Computed values

cubic potassium vanadium chloride (KVCl$_{6}$) (F-43m, No. 216), uniaxial strain ∥ [111]: -1% by HSE => calculated electronic band gap 1.98 eV
monoclinic C$_{4}$H$_{7}$BrINTe$_{2}$ (Cc, No. 9), uniaxial strain ∥ [001]: +1% by r2SCAN+SOC => calculated electronic band gap 2.12 eV
tetragonal USbBi (P4/nmm, No. 129), under biaxial strain of +1.2% in the (001) plane by HISS => electronic DOS in a window of about ±0.4 eV centered on the Fermi energy 0.299 states/eV per atom, largest local spin magnetic moment μ$_{spin}$ 2.058 μ_B
tetragonal Ni-Ag-In compound NiAgIn$_{4}$ (P4/mmm, No. 123) by WC (remark: doubtful: it includes the strain energy of another functional's geometry) => formation energy per atom -0.04 eV per atom
BaSrHfS4 (Cmmm), -0.5% biaxial strain in the (001) plane by HSE => calculated electronic band gap 1.49 eV
gray As, external pressure of 1 GPa by rev-vdW-DF2 => cell volume per atom 21.5 Å³/atom; vs expt.: As (R-3m) at ambient pressure: volume = 21.52 Å³/atom (299 K, diffraction)
trigonal ordered Sn$_{0.5}$Si$_{0.5}$O$_{2}$ (P312, No. 149) by vdW-DF-cx => calculated electronic band gap 2.20 eV
SnS (P21/m), +2% biaxial strain in the (001) plane, other dimensions held by optB88-vdW => average electron effective mass 0.23 m_e; vs expt.: unstrained SnS (Pnma): electron mass = 0.45 m_e (density-of-states, approximate)
hexagonal platinum zinc germanide (PtZn$_{2}$Ge) (P6$_{3}$/mmc, No. 194), +3% equibiaxial strain in (0001), other strain components zero by LDA => electronic DOS in a window of about ±0.2 eV centered on the Fermi energy 0.194 states/eV per atom
Mo2ReS4Se2 (Cm), -0.75% biaxial strain in the (001) plane by r2SCAN+D3(BJ) => cell volume per atom 18.6 Å³/atom
monoclinic Ca$_{2}$LaYAl$_{4}$Si$_{4}$ (C2/m, No. 12) by GGA-PBEsol => electronic DOS in a window of about ±0.4 eV centered on the Fermi energy 0.420 states/eV per atom
Ag2CrS2F (P-3m1), spins up-up-down-down by HSE => magnetic moment 0.00 μB/atom
monoclinic MoOF$_{4}$ (C2/c, No. 15) by GGA-PBEsol => calculated min. direct gap 3.882 eV
C12H16CdN2S8 (C2/m) by DSH => calculated electronic band gap 3.63 eV
LiH3O2 (C2/m), +0.75% biaxial strain in the (001) plane by HSE06+D3 => average electron effective mass 0.55 m_e
hexagonal MnNiSi by GGA-PBEsol => a-axis length 3.907 Å, c 5.045 Å, mass density 7.058 g/cc, average nearest-neighbour interatomic distance 2.345 Å, minimum first-shell coordination distance d$_{min}$ of Ni 2.256 Å, maximum first-shell Ni–neighbour separation r$_{max}$ 2.584 Å; vs expt.: a = 4.04, c = 5.38 Å (hexagonal Ni2In type, 1273 K)
elpasolite Cs$_{2}$KCrF$_{6}$ by GGA-PBEsol => average electron effective mass 2.45 m_e
tetragonal Cr-Pt-In compound CrPt$_{6}$In (P4/mmm, No. 123) by GGA-PBEsol => formation energy per atom -0.30 eV per atom
tetragonal Nb$_{2}$MnFeIr$_{2}$Al$_{2}$ (P-4m2, No. 115), +1.5% equibiaxial strain in (001), other strain components zero by LDA => electronic DOS in a window of about ±0.2 eV centered on the Fermi energy 0.311 states/eV per atom, spin polarization P close to the Fermi level 64.38 %, largest local spin magnetic moment μ$_{spin}$ 1.102 μ_B, E$_{strain}$ 10.22 meV atom⁻¹, mean in-plane stress σ$_{∥}$ (positive = tensile) 7.689 GPa
W6PtAl (Pm-3) by MACE-MPA-0 (machine-learned potential) => longitudinal sound speed in the polycrystalline material 5.272 km/s, aggregate shear-wave velocity V$_{S}$ 2.634 km/s, Debye temperature Θ$_{D}$ from the average sound velocity 351.6 K
CaAl2Sb (P4/mmm) by SevenNet-l3i5 (machine-learned potential) => c$_{44}$ 18.27 GPa, Poisson's ratio from the Hill-averaged bulk and shear moduli 0.323, longitudinal sound speed in the polycrystalline material 4.059 km/s, aggregate shear-wave velocity V$_{S}$ 2.076 km/s, Debye temperature Θ$_{D}$ from the average sound velocity 244.1 K
tetragonal hafnium silicide (Hf$_{2}$Si) (I4/mcm, No. 140) by SevenNet-0 (machine-learned potential) => cell volume per atom 18.8 Å³/atom
orthorhombic Na$_{2}$Ga$_{2}$SeTe$_{3}$ (Fmm2, No. 42) by LAK (remark: doubtful: it includes the strain energy of another functional's geometry) => formation energy per atom -0.71 eV per atom
monoclinic Ir-Ni compound Ir$_{7}$Ni$_{3}$ (C2/m, No. 12), under biaxial strain of +1.5% in the (001) plane by GGA-PBEsol (remark: doubtful) => magnetic moment 0.13 μB/atom